Computed values

Experimentally, MgSiO3 (Pbca) has a formation enthalpy of -1547.8 kJ/mol (enstatite, 298 K). r2SCAN meta-GGA predicts that MgSiO₃ orthopyroxene has a formation energy of -3.1 eV per atom.

r2SCAN meta-GGA gives hexagonal CaAl₂O₄ a net magnetic moment of 0.0 μB per atom.

r2SCAN meta-GGA predicts that Ba2Zr7O16 (R-3) has a lattice thermal conductivity along a at 300 K by the Boltzmann equation in r2SCAN of 4.46 W/(m K), a lattice thermal conductivity along b at 300 K by the Boltzmann equation in r2SCAN of 4.46 W/(m K), a lattice thermal conductivity along c at 300 K by the Boltzmann equation in r2SCAN of 5.93 W/(m K), a free path beyond which half of the heat is carried at 300 K by the Boltzmann equation in r2SCAN of 35.8 nm, a mean lattice thermal conductivity with one isotope of each element at 300 K by the Boltzmann equation in r2SCAN of 4.97 W/(m K) and a share of the heat-carrying phonons' scattering that is by four-phonon collisions at 300 K by the Boltzmann equation in r2SCAN of 4.0 %.

As measured, FeS2 (Pnnm) has a density of 4.89 g/cm³ (marcasite, specific gravity) and a cohesive energy of 3.92 eV per atom (marcasite). r2SCAN+rVV10 gives marcasite FeS₂ a density of 4.97 g/cm³, an energy above competing phases of -141 meV/atom and a cohesive energy of 4.26 eV/atom.

r2SCAN meta-GGA gives the (11-20) face of ordered ZnTe₀.₇₅Se₀.₂₅ (R3m, No. 160) an ionization potential of 5.5 eV.

DD-r2SCANH with spin-orbit coupling gives CuGeON (Pmc21) a computed band gap of 2.8 eV.

In the lab, NaGaH4 (Cmcm) shows a volume of 13.32 Å³/atom (diffraction). r2SCAN meta-GGA predicts that NaGaH₄ (Cmcm, No. 63) has a volume of 13 Å³ per atom.

Experiment gives CrTaO4 (alloy, P42/mnm) a bulk modulus of 181 GPa. r2SCAN meta-GGA gives CrTaO₄ (I4₁md, No. 109) a bulk modulus of 234 GPa.

Measurements on Mg3As2 (phase not stated) find a density of 3.148 g/cm³ (298 K, cubic). r2SCAN meta-GGA gives beta-Mg3As2 (P-3m1) a density of 3.49 g/cm³, an energy above competing phases of 31 meV/atom and a cohesive energy of 2.94 eV/atom.

r2SCAN with independent particles and HSE06's gap, at long wavelengths predicts that LiAlTe₂ (I-42d, No. 122) has a long-wave birefringence by independent particles of 0.015 and a long-wave refractive index by independent particles of 2.39.

strained cells' stresses (r2SCAN+rVV10) gives AgInTeSe (I212121) (temperature: 300, bands: hse06, carriers: electrons, doping: 19) a longitudinal modulus, as AMSET was given it of 65 GPa.

r2SCAN meta-GGA gives the (110) surface of Sr3TiTa4O15 (Pc) a surface energy of 1.2 J/m².

r2SCAN meta-GGA predicts that the (0001) face of TlLaS₂ (R-3m, No. 166) has a surface energy of 0.2 J/m².

r2SCAN meta-GGA gives CaLaMnNbO₆ (P2₁, No. 4) a density of 5.51 g/cm³, an energy above competing phases of -13 meV/atom and a cohesive energy of 6.38 eV/atom.

r2SCAN meta-GGA predicts that Ag₂Mg₂F₇ (Fd-3m, No. 227) has a formation energy of -2.7 eV per atom.

r2SCAN+rVV10, with independent particles gives Sc₂Mg₂Co (I4/mmm, No. 139) a film's extinction coefficient k at 248 nm of 2.24 and a film's refractive index n at 248 nm of 1.05.